crystal & space group & system & expt. & functional & remark & result \\
\hline
β-brass (ZnCu) & Pm-3m & - & - & PET-OMat-S (machine-learned potential) & without LO-TO splitting & highest phonon wavenumber at q = 0 (without LO–TO splitting) 195 1/cm \\
SnGeS3Se & P1, triclinic & (001) in-plane biaxial strain of +3% & - & SevenNet-l3i5 (machine-learned potential) & - & E_strain 1.961 meV per atom; avg. in-plane stress (+ = tension) 0.351 GPa \\
Ti2V2CN & C2/m, monoclinic & (001) in-plane biaxial strain of +0.5% & - & GGA-PBEsol & - & calculated energy gap 0.00 eV \\
Rb4HCl3 & P4/mmm & -1% biaxial strain in the (100) plane & - & GGA-PBEsol & - & cell volume per atom 33.0 Å3/atom \\
CuO & Fm-3m & on the lattice of NiO & - & r²SCAN & - & electronic DOS in a window of about ±0.2 eV centered on the Fermi energy 0.718 states/eV per atom; ⟨v_F⟩ 4.715 10⁵ m/s \\
BaTiO2S & Pm, monoclinic & uniaxially strained by -0.8% along [010] & - & HSE06 & - & calculated energy gap 2.78 eV \\
ScGe2SbTe5 & P3m1, trigonal & - & - & HSE06 & - & calculated energy gap 0.64 eV \\
CoFe & P-6m2, hexagonal & (0001) in-plane biaxial strain of -1% & unstrained CoFe (Pm-3m): volume = 11.66 Å³/atom (diffraction) & r²SCAN & - & cell volume per atom 11.3 Å3/atom \\
Cd3ZnS4 & Pm & +1% biaxial strain in the (001) plane & - & PET-MAD-S 1.6 (machine-learned potential) & - & cell volume per atom 24.1 Å3/atom \\
ordered In0.75Ga0.25Se & P3m1, trigonal & uniaxially strained by -2.4% along [1-100] & - & PBE+D3(BJ) & - & cell volume per atom 27.9 Å3/atom \\
Hf2ZrS3Se3 & - & freestanding sheet & - & GGA-PBE & - & IP 5.82 eV \\
ordered Hg0.25Zn0.75S & P3m1, trigonal & under biaxial strain of +2% in the (10-10) plane, other dimensions fixed & - & Stillinger-Weber (force field) & - & E_strain 8.803 meV per atom; avg. in-plane stress (+ = tension) 3.149 GPa \\
ScInO3 & R32, rhombohedral & (0001) in-plane biaxial strain of +1% & - & SevenNet-0 (machine-learned potential) & - & E_strain 2.206 meV per atom; avg. in-plane stress (+ = tension) 2.792 GPa \\
MnP-type FeAs & - & under 5 GPa & FeAs (MnP type, Pnma) at ambient pressure: ordered moment = 0.5 μB (for Fe, double helix magnetic order) & GGA-PBE & - & maximum site-projected spin moment 1.013 μB \\
NaTl-type LiCd & - & - & - & GGA-PBEsol & - & min. optical phonon freq. at Γ (imag. as negative) 123.1 1/cm \\
TiVO4 & Imm2 & - & - & vdW-DF & - & net magnetization 0.17 μB per atom \\